crystal  space group  system  functional  remark  result  experiment
monoclinic As1 Bi1 Cs2 O4  #5  -  PBEsol  doubtful  electron effective mass m* 0.83 mₑ  -
tetragonal cobalt nickel silicide Co2NiSi2  #116  -  PBE  -  formation enthalpy -0.1 eV atom⁻¹  -
trigonal Bi5 Sb1 Se4 Te5  #156  -  PBEsol+D3(BJ)  doubtful: it includes the strain energy of another functional's geometry  formation enthalpy -0.2 eV atom⁻¹  -
V4Au5  I4/mmm  -  PET-MAD-S 1.6 (machine-learned potential)  -  elastic stiffness coefficient c44 70.60 GPa; polycrystalline Poisson's ratio ν (Hill average) 0.424  -
orthorhombic O6 Si2 Sn1  #21  -  PBEsol  -  average volume per atom 16 Å^3/atom  -
MgZn3O4  Amm2  -1.2% biaxial strain in the (010) plane  rigid-ion Morse (force field)  -  energy difference ΔE with respect to the unstrained lattice 2.403 meV per atom; average in-plane stress (tensile positive) -2.641 GPa  -
Ca2TiZrO6  P4/mmm  -  LDA+U  doubtful  directional harmonic mean hole mass ⟨1/mh*⟩⁻¹ 1.256 mₑ  -
hexagonal tantalum niobium nitride TaNbN2  #187  biaxially strained by +1.5% in the (0001) plane  PBEsol  -  average volume per atom 11 Å^3/atom  -
cubic chromium platinum nitride Cr3PtN  #221  biaxially strained by +1.2% in the (111) plane  PBE  -  total magnetic moment per atom 0.3 μ_B/atom  -
tetragonal barium aluminum hafnium oxide BaAl2HfO6  #123  external pressure of 1.5 GPa  r2SCAN  doubtful  unit-cell parameter c 7.419 Å  -
monoclinic aluminum gallium oxide AlGa3O6  #8  -  PBE  doubtful: it includes the strain energy of another functional's geometry  formation enthalpy -2.1 eV atom⁻¹  -
SrPbTi2O6  P4/mmm  -2% uniaxial strain along [001]  PBE  -  average volume per atom 12 Å^3/atom  -
orthorhombic C2 Ge1 Re4 Si1 Y2  #38  biaxially strained by -3.6% in the (001) plane  PBEsol  doubtful: the average over energy may be far from the value at the Fermi level itself, and can even change the other way  near-Fermi-level density of states (DOS, window half-width ≈ 0.2 eV) 0.560 states/eV per atom  -
monoclinic niobium vanadium silicide NbVSi4  #3  -  PBE  -  average volume per atom 14 Å^3/atom  -
rhombohedral scandium orthoaluminate  #161  -  PBE  doubtful  electron effective mass m* 2.83 mₑ  -
B2 NbRu  #221  -  rev-vdW-DF2  -  average volume per atom 16 Å^3/atom  volume 16.14 Å³/atom (diffraction)
rhombohedral Ge1 N2 Sn1  #166  -  r2SCAN+rVV10  -  Hill-averaged shear modulus GH 79.13 GPa; VRH Young's modulus 204.8 GPa; elastic stiffness coefficient c11 307.4 GPa; elastic stiffness coefficient c12 112.9 GPa; elastic stiffness coefficient c13 103.7 GPa; elastic stiffness coefficient c33 244.0 GPa  -
In2SeS  -  sheet, +2.4% biaxial strain in its plane  PET-OMat-S (machine-learned potential)  -  energy difference ΔE with respect to the unstrained lattice 8.023 meV per atom; average in-plane stress (tensile positive) 1.470 N/m  -
orthorhombic Ba1 Hf1 O6 Sn1 Sr1  #47  -1.6% uniaxial deformation along [010]  PBE  -  calculated lowest direct bandgap 3.373 eV  -
orthorhombic tantalum(V) oxide  #65  -  SevenNet-0 (machine-learned potential)  -  average volume per atom 14 Å^3/atom  Ta2O5 (Pmmm): volume 12.73 Å³/atom (diffraction)
orthorhombic thulium manganese boride Tm2MnB2  #62  -  PBE  -  average volume per atom 17 Å^3/atom  -
GeSn2N4  Pm  -  PBE  doubtful  directional harmonic mean hole mass ⟨1/mh*⟩⁻¹ 1.407 mₑ  -
Mg3CdN2I2  Cmm2  -  PBEsol  -  length of lattice vector a 7.445 Å; cell parameter along the b axis 7.616 Å; unit-cell parameter c 6.216 Å; crystal density 4.402 g/cc; average distance from each atom to its closest neighbor 2.266 Å; shortest Mg–neighbor distance in the first coordination shell 2.040 Å  -
BiTeI  -  sheet, -1% biaxial strain in its plane  PBEsol  without LO-TO splitting  highest Γ-point phonon frequency 159 cm^-1  -